- Cd2CaP2 (space group P-3m1): r²SCAN+D3(BJ) volume 22 Å³ per atom; vs lab value: volume 22.28 Å³/atom (diffraction)
- face-centered cubic metallic lithium: PW91 volume 20 Å³ per atom; vs lab value: volume 21.35 Å³/atom (diffraction)
- ordered Al0.25Sc0.25In0.5N (space group I-4m2): optB88-vdW hole mass (harmonic mean over directions) 0.855 m_e
- hcp magnesium metal: PBEsol (remark: without LO-TO splitting) highest zone-center phonon 256 cm⁻¹; vs lab value: highest zone-centre phonon 7.23 THz (hcp, 290 K, Γ3+ mode, from force-constant fit to measured phonon data)
- NbMo (space group P21/m): PET-OMAD-S (machine-learned potential) volume 16 Å³ per atom
- magnesium germanium nitride (space group P3m1), -1.5% biaxial strain in the (0001) plane: PBEsol lattice constant a 3.161 Å, lattice constant c 5.408 Å, density 4.434 g/cm³, mean distance to the nearest neighbour 1.864 Å, shortest distance from Mg to its first shell of neighbours 1.973 Å, longest distance from Mg to its first shell of neighbours 2.146 Å; vs lab value: unstrained MgGeN2 (Pna21): density 4.41 g/cm³ (X-ray density, X-ray powder diffraction)
- fcc palladium: revPBE (remark: doubtful) density of states within about 0.4 eV of the Fermi level 1.607 states/eV per atom
- wurtzite silicon carbide, +2.4% uniaxial strain along [0001]: GFN1-xTB (tight binding) energy relative to the unstrained cell 8.704 meV/atom, uniaxial stress, positive in tension 10.19 GPa